MS2 predicts that AuTa (No. 123) has a volume per atom of 17 Å³/atom.

PET-OMAD-S (machine-learned potential) predicts that Ga2Al4PNAs4 (Cm) has a volume per atom of 20 Å³/atom.

TPSS predicts that InCuAuPd (No. 47) has a volume per atom of 16 Å³/atom.

SevenNet-0 (machine-learned potential) gives NiBa (No. 194) a volume per atom of 28 Å³/atom.

PET-OMat-S (machine-learned potential) gives Cu₃Zr₂Si (No. 166) a volume per atom of 15 Å³/atom.

AM05 predicts that AlLiTe₂ (No. 164) has a volume per atom of 24 Å³/atom.

vdW-DF3-opt2 gives Rh₂IrSi₂ (No. 12) a volume per atom of 14 Å³/atom.

HSE06 predicts that KLiTlTaSe4 (I222) has a volume per atom of 29 Å³/atom.

r²SCAN gives Li6OSI2 (Fm-3m) a volume per atom of 17 Å³/atom.

SevenNet-l3i5 (machine-learned potential) predicts that Ru2Co (P63/mmc) has a volume per atom of 13 Å³/atom.

PBEsol gives Ga₃P₃Te₄Se₂ (No. 2) a volume per atom of 22 Å³/atom.

HSE06 gives NiPtGeSi (No. 25) a volume per atom of 14 Å³/atom.

rSCAN predicts that ordered Ge₀.₅Si₀.₅O₂ (No. 82) has a volume per atom of 15 Å³/atom.

r²SCAN predicts that AlIrMo₃Nb₃ (No. 146) has a volume per atom of 16 Å³/atom.

SevenNet-l3i5 (machine-learned potential) predicts that Zr6CO5 (P4/mmm) has a volume per atom of 13 Å³/atom.

r²SCAN predicts that Co₆Ti₄ScLu (No. 139) has a volume per atom of 14 Å³/atom.

PET-MAD-S 1.6 (machine-learned potential) predicts that half-Heusler BiNiY (at a pressure of 8 GPa) has a volume per atom of 21 Å³/atom.

MACE-MPA-0 (machine-learned potential) gives Pb₂BeS₃ (No. 71) a volume per atom of 22 Å³/atom.

PBEsol predicts that A15 SnTa₃ (-3.6% biaxial strain parallel to (001)) has a volume per atom of 17 Å³/atom. Measurements on unstrained SnTa3 (Pm-3n) find a volume of 18.36 Å³/atom (diffraction).

HSE06 gives CV2 (P-3m1) a volume per atom of 10 Å³/atom. Experiment gives CV2 (Pbcn) a volume of 10.99 Å³/atom (diffraction).

PBEsol gives TiBaO₃ (No. 148) a volume per atom of 14 Å³/atom. Experimentally, TiBaO3 (R3m) has a volume of 12.84 Å³/atom (diffraction).

LDA gives TiNbSnC (P-6m2) a volume per atom of 15 Å³/atom.

HSE06 predicts that Ni₂LaP₂ (No. 139) has a volume per atom of 15 Å³/atom. When it is measured, the volume is 15.47 Å³/atom (diffraction).

HSE06+D3 gives tetragonal CHN (I4mm) (at 3 GPa) a volume per atom of 11 Å³/atom.

HSE06 gives Y₃MgC (No. 221) (uniaxial strain ∥ [110]: +3%) a volume per atom of 25 Å³/atom.

MACE-MPA-0 (machine-learned potential) predicts that ordered MgS₀.₈Te₀.₂ (No. 160) has a volume per atom of 25 Å³/atom.

r²SCANh gives rock salt SnS (remark: doubtful: the cell's symmetry or starting geometry may have kept it from a lower structure) a volume per atom of 24 Å³/atom. In experiments on SnS (Fm-3m), the volume is 24.39 Å³/atom (diffraction).

PET-OMat-S+D3(BJ) (machine-learned potential) gives ordered CuScS₀.₅Te₁.₅ (No. 5) (+1% biaxial strain parallel to (100)) a volume per atom of 22 Å³/atom.

r²SCAN+rVV10 gives TlIrRuHf (No. 216) a volume per atom of 17 Å³/atom.

PBEsol+D3 gives In₃KF₄ (No. 6) a volume per atom of 18 Å³/atom.

HSE06 predicts that Al₂BaSiSe₆ (No. 1) (+2.4% biaxial strain parallel to (010)) has a volume per atom of 28 Å³/atom.

SevenNet-l3i5 (machine-learned potential) gives BiPbO₂F (No. 11) (uniaxial strain ∥ [001]: -1.5%) a volume per atom of 19 Å³/atom.